BiGeTe3 (P-31m); optB86b-vdW; net moment 0.00 μB/atom
Cu2InAlSe4 (I-4); DFT-r2SCAN; density 5.27 g/cm³; energy above competing phases 4 meV/atom; cohesive energy 3.64 eV/atom
beta-KSiH3; DFT-r2SCAN (remark: the crystal is unstable); energy to give off H2 0.35 eV per molecule
trigonal ZnPtSeO6 (P-31c, No. 163); r2SCAN+rVV10; shear modulus 76.9 GPa; Young's modulus 200 GPa
cubic NaYPd6O8 (Pm-3, No. 200); DFT-r2SCAN; energy of formation -1.28 eV/atom
KCuHfS3 (Cmcm), gap: HSE06, wavelength: 589, thickness: 500; r2SCAN with independent particles and HSE06's gap, at long wavelengths; long-wave refractive index by independent particles 2.54; long-wave birefringence by independent particles 0.360
Mg2RhCu3 (R-3m), (01-12) surface; DFT-r2SCAN; surface energy 1.49 J/m2
orthorhombic FePd4Pt5 (Cmmm, No. 65), (001) surface plane; DFT-r2SCAN; surface energy 2.01 J/m2
triclinic Li9V5Si2O16 (P-1, No. 2); r2SCAN+U; shear modulus 84 GPa; Young's modulus 207 GPa
Heusler Co2MnGa (Fm-3m), u: 3.0, double counting: fixed, bands: r2scan, kelvin: 600; r2SCAN+DMFT at 600 K with U = 3 eV and a fixed double counting, paramagnetic; paramagnet's gap by DMFT 0.0 eV; largest instantaneous local moment along one axis by DMFT 3.32 μB; vs measured: Co2MnGa (L2_1 full Heusler, Fm-3m): band gap 0 eV (metallic, no gap)
AgCuCdSiS4 (I-4); DFT-HSE06; computed band gap 2.12 eV
monoclinic Ba3Mo2O8 (C2, No. 5); the RPA on the spins' coupling (on r2SCAN+U's orbitals); lead of parallel spins by the RPA -2 meV per magnetic atom